DFT results

- BiF3 (Cmcm): HSEsol strong-absorption onset (α = 10 μm⁻¹) 6.641 eV, absorption index k at 589 nm 0.000
- PbTiGeO5 (C2/c), at 16 GPa: PBEsol strong-absorption onset (α = 10 μm⁻¹) 2.565 eV, reflectance R at λ = 589 nm 23.66 %, refractive index n (λ = 589 nm) 2.893, absorption index k at 589 nm 0.059, refractive index n (λ = 193 nm) 2.070, absorption index k at 193 nm 1.224
- NaAlW2O8 (P-3m1): PBEsol strong-absorption onset (α = 10 μm⁻¹) 4.733 eV, reflectance R at λ = 589 nm 11.90 %, refractive index n (λ = 589 nm) 2.054, absorption index k at 589 nm 0.000, refractive index n (λ = 193 nm) 2.104 [experiment: NaAlW2O8 (orthorhombic): refractive index 1.658 (at 589 nm, least principal value)]
- HBr3 (P21/m): rev-vdW-DF2 strong-absorption onset (α = 10 μm⁻¹) 2.056 eV, reflectance R at λ = 589 nm 24.00 %, refractive index n (λ = 589 nm) 2.780, absorption index k at 589 nm 0.586, refractive index n (λ = 193 nm) 1.879, absorption index k at 193 nm 0.486
- LaSiO (R-3m): PBE0-1/3 strong-absorption onset (α = 10 μm⁻¹) 2.737 eV, reflectance R at λ = 589 nm 26.42 %, refractive index n (λ = 589 nm) 3.115, absorption index k at 589 nm 0.001, refractive index n (λ = 193 nm) 1.906, absorption index k at 193 nm 1.684
- Ba5As2OSe (P4/mmm): TPSSh strong-absorption onset (α = 10 μm⁻¹) 2.025 eV, reflectance R at λ = 589 nm 29.19 %, refractive index n (λ = 589 nm) 3.229, absorption index k at 589 nm 0.596, refractive index n (λ = 193 nm) 1.574, absorption index k at 193 nm 1.346
- Sr2AlTaO6 (P4/mmm), P4/mmm ordered phase, 33% dissimilar pairs: r2SCAN strong-absorption onset (α = 10 μm⁻¹) 4.028 eV, reflectance R at λ = 589 nm 12.92 %, refractive index n (λ = 589 nm) 2.122, absorption index k at 589 nm 0.000, refractive index n (λ = 193 nm) 1.944, absorption index k at 193 nm 0.630
- PbNb2O6 (Pmma), keeping the BaNb2O6 lattice: HSE06 strong-absorption onset (α = 10 μm⁻¹) 3.997 eV, reflectance R at λ = 589 nm 17.49 %, refractive index n (λ = 589 nm) 2.438, absorption index k at 589 nm 0.000, refractive index n (λ = 193 nm) 2.112, absorption index k at 193 nm 1.931 [experiment: unstrained PbNb2O6 (phase not stated): refractive index 2.4 (at 671 nm, least principal value)]
- massicot (PbO), uniaxial ε_[010] = +2%, ε_⊥ = 0: r2SCAN+rVV10 strong-absorption onset (α = 10 μm⁻¹) 2.988 eV, reflectance R at λ = 589 nm 21.91 %, refractive index n (λ = 589 nm) 2.760, absorption index k at 589 nm 0.000, refractive index n (λ = 193 nm) 1.932, absorption index k at 193 nm 1.541 [experiment: unstrained PbO (Pbcm): refractive index 2.61 (mineral optics)]
- Mg2Cd2S3Se (R3m), keeping the Mg2Zn2S3Se lattice: DSH strong-absorption onset (α = 10 μm⁻¹) 5.227 eV, reflectance R at λ = 589 nm 13.13 %, refractive index n (λ = 589 nm) 2.137, absorption index k at 589 nm 0.000, refractive index n (λ = 193 nm) 2.894, absorption index k at 193 nm 0.685
- LiBa4Ta3O12 (Im-3m): mBJ strong-absorption onset (α = 10 μm⁻¹) 4.527 eV, reflectance R at λ = 589 nm 12.34 %, refractive index n (λ = 589 nm) 2.083, absorption index k at 589 nm 0.000, refractive index n (λ = 193 nm) 2.635, absorption index k at 193 nm 1.250
- Ruddlesden-Popper Ba2SnO4, ε_[110] = +2%, uniaxial: SCAN strong-absorption onset (α = 10 μm⁻¹) 4.484 eV, reflectance R at λ = 589 nm 11.91 %, refractive index n (λ = 589 nm) 2.054, absorption index k at 589 nm 0.000, refractive index n (λ = 193 nm) 2.464, absorption index k at 193 nm 0.884